C5H12CuIN2S (P-1): calculated and measured properties

### Volume
| source | value | notes |
|---|---|---|
| r2SCAN+rVV10 | 10.87 Å³/atom | calculated |
| lab | 11.63 Å³/atom | 293 K, diffraction |